Computed values

Formula & Symmetry & Case & Theory & Remark & Theoretical E_g [eV] & measured \\
\hline
hexagonal Ca2SeTe & P-6m2 & - & PBE0+SOC & - & 3.75 & - \\
hexagonal AlNSc3 & P63/mmc & - & DFT-HSE06 & - & 0.00 & - \\
orthorhombic Nb3Ta2 & Fmmm & - & DFT-HSE06 & - & 0.00 & - \\
monoclinic MgNaO2Rb & C2/c & - & DFT-HSE06 & - & 4.22 & - \\
monoclinic O8Sn3Zn2 & C2/m & - & SOGGA & - & 1.44 & - \\
MgTiIrAl & F-43m & +2.4% biaxial strain in the (001) plane, other dimensions held & DFT (LDA) & - & 0.84 & - \\
trigonal BaBi2Mn2 & P-3m1 & - & r²SCAN+SOC & not the ground state & 0.00 & - \\
orthorhombic BaHf2O6Pb & Imm2 & - & DD-r²SCANH & - & 5.48 & - \\
tetragonal CuGaS2 & P-4m2 & with the lattice vectors of CuGaSe2 & B3PW91 & - & 1.39 & unstrained CuGaS2 (chalcopyrite, I-42d): band gap = 2.5 eV (298 K, direct) \\
cubic LaPtSb & F-43m & - & HSEsol & - & 0.76 & - \\
monoclinic Ag2AuC6Na3 & C2/m & - & DFT-PBEsol & - & 0.89 & - \\
orthorhombic AlCuIrPt & Pmmm & - & AM05 & - & 0.00 & - \\
MgAgAlTe3 & Cm & - & HSE03 & - & 1.41 & - \\
cubic CdIrNiZr & F-43m & - & DFT-r2SCAN & - & 0.00 & - \\
hexagonal AuGeSr & P-6m2 & - & M06-SX & - & 0.00 & - \\
tetragonal BaNO2Ta & P4mm & - & DD-r²SCANH & - & 2.97 & BaNO2Ta (cubic perovskite, Pm-3m): band gap = 1.8 eV (powder, diffuse reflectance) \\
AgTl3As2Se2 & P-4m2 & - & PBEsol0 & doubtful: the run may have ended in a false, metastable or unconverged electronic or spin state & 0.66 & - \\
monoclinic CsHgS2Tl & P2/c & - & DFT-HSE06 & - & 2.41 & - \\
2H-GeSi & - & [11-20], [0001] shear strain component = +1.2% & rSCAN & - & 0.64 & Si0.5Ge0.5 (alloy, amorphous): optical gap = 1.45 eV (film, hydrogenated a-Si,Ge:H, about 50 at.% Ge, glow discharge, Tauc plot) \\
orthorhombic AlPd2Sr & Pmmn & - & DFT-PBEsol & - & 0.00 & - \\
spinel Ga2O4Zn & - & under 6 GPa pressure & DFT-HSE06 & - & 4.58 & - \\
tetragonal Hg3Te5Zn2 & I-4m2 & - & DFT (LDA) & - & 0.00 & - \\
monoclinic Be2Se3TeZn2 & C2 & - & DFT-HSE06 & - & 2.94 & - \\
tetragonal Cd5STe4 & I-4m2 & - & DFT-HSE06 & - & 1.45 & - \\
orthorhombic Hf3N4Ta & Pmm2 & +0.75% strain applied along the [100] axis & DFT-r2SCAN & - & 0.00 & - \\
monoclinic Ga2InN4Sc & Cm & - & HSE12s & - & 2.83 & - \\
tetragonal F2Sr2Te2Zn & P-4m2 & +3.6% isotropic strain within the (100) plane & DFT-PBEsol & - & 1.21 & - \\
Hf3N4 & C2/m & - & DFT-HSE06 & - & 1.91 & Hf3N4 (I-43d): band gap = 1.8 eV (at an unstated temperature, by x-ray absorption and emission) \\
orthorhombic AsGa3InNP2 & Pmm2 & - & evGW0@r²SCAN & - & 0.69 & - \\
MgCdPd3Si & R3m & - & WC & - & 0.00 & - \\
Mg2CdO3 & P-3m1 & at 2 GPa & evGW0@PBEsol & - & 4.00 & - \\
monoclinic BaBi2S5Sr & Cm & [100], [010] shear strain component = +3.6% & DFT-HSE06 & - & 2.00 & - \\